DFT results

Cr5 Ti1 in No. 12, (010)-plane biaxial strain: -1.6%; hybrid DFT (HSE06); wavenumber of the lowest-lying optical phonon at the Brillouin zone centre (negative if imaginary) 208.1 1/cm
Ni1 Ru1 Y2 Zn1 in No. 44; HSEsol; calculated band gap 0.00 eV
Mg2CdZnO4 in Cm; DFT (PBEsol); conduction-band effective mass 0.23 mₑ
C2 N3 Ru2 W3 in No. 187, in the Nb₂W₃C₂N₃ lattice; DFT (PBEsol); electronic density of states near the Fermi level (within about 0.2 eV) 0.833 states/eV per atom
Mo1 O6 Ta1 V2 in No. 146, under an applied pressure of 5 GPa; hybrid DFT (HSE06) (remark: doubtful); calculated band gap 1.94 eV
Hf4 N2 S1 Zn1 in No. 187; MACE-MPA-0 (machine-learned potential); elastic stiffness coefficient c44 82.19 GPa; ν (Hill average) 0.285; longitudinal wave speed cL in a polycrystal 4.644 km s⁻¹; aggregate shear-wave velocity VS 2.545 km s⁻¹; Debye temperature from elastic wave velocities 341.8 K
Al1 Pd2 Sr1 in No. 194; SevenNet-l3i5 (machine-learned potential); isotropic shear modulus μ (Hill approximation) 22.18 GPa; Young's modulus (Voigt–Reuss–Hill average) 59.71 GPa; elastic stiffness coefficient c11 112.4 GPa; elastic stiffness coefficient c12 60.52 GPa; elastic stiffness coefficient c13 44.06 GPa; elastic stiffness coefficient c33 77.46 GPa
Ag2 Ni1 O2 Se2 Sr2 in No. 139; MS-PBEl (remark: doubtful); atomic volume 18.4 A^3/atom
Al1 As1 Ga2 P2 in No. 44, (010)-plane biaxial strain: +3%; DFT (LDA); calculated band gap 1.02 eV
Pd3Cd in Pm-3m; DFT (r2SCAN); atomic volume 15.8 A^3/atom
1T-niobium(IV) telluride, under an applied pressure of 0.5 GPa; r2SCAN+D3(BJ) (remark: without LO-TO splitting); ω_max(Γ) 266 1/cm [experiment: NbTe2 (monoclinic distorted 1T, C2/m) at ambient pressure: highest zone-centre phonon = 254.1 cm⁻¹ (Raman spectroscopy)]
S4 Ta1 Tl3 in No. 217; DFT (PBEsol); lattice parameter along the a axis 7.594 Å; ρ 6.995 g/cm³; average nearest-neighbour interatomic distance 2.584 Å [experiment: a = 7.67 Å (diffraction)]
wolframite-type scandium orthotantalate, (010)-plane biaxial strain: -0.75%; hybrid DFT (HSE06) (remark: without LO-TO splitting); ω_max(Γ) 848 1/cm
Ca1 La1 Pd1 Zn2 in No. 44, (100)-plane biaxial strain: -1.2%; DFT (PBEsol); atomic volume 21.3 A^3/atom
Ag2 Cu1 Zn1 in No. 99, in the Ir₂CuZn lattice; hybrid DFT (HSE06); electronic density of states near the Fermi level (within about 0.2 eV) 0.225 states/eV per atom
HfRuAl2 in F-43m; DFT (PBEsol) (remark: without LO-TO splitting); ω_max(Γ) 336 1/cm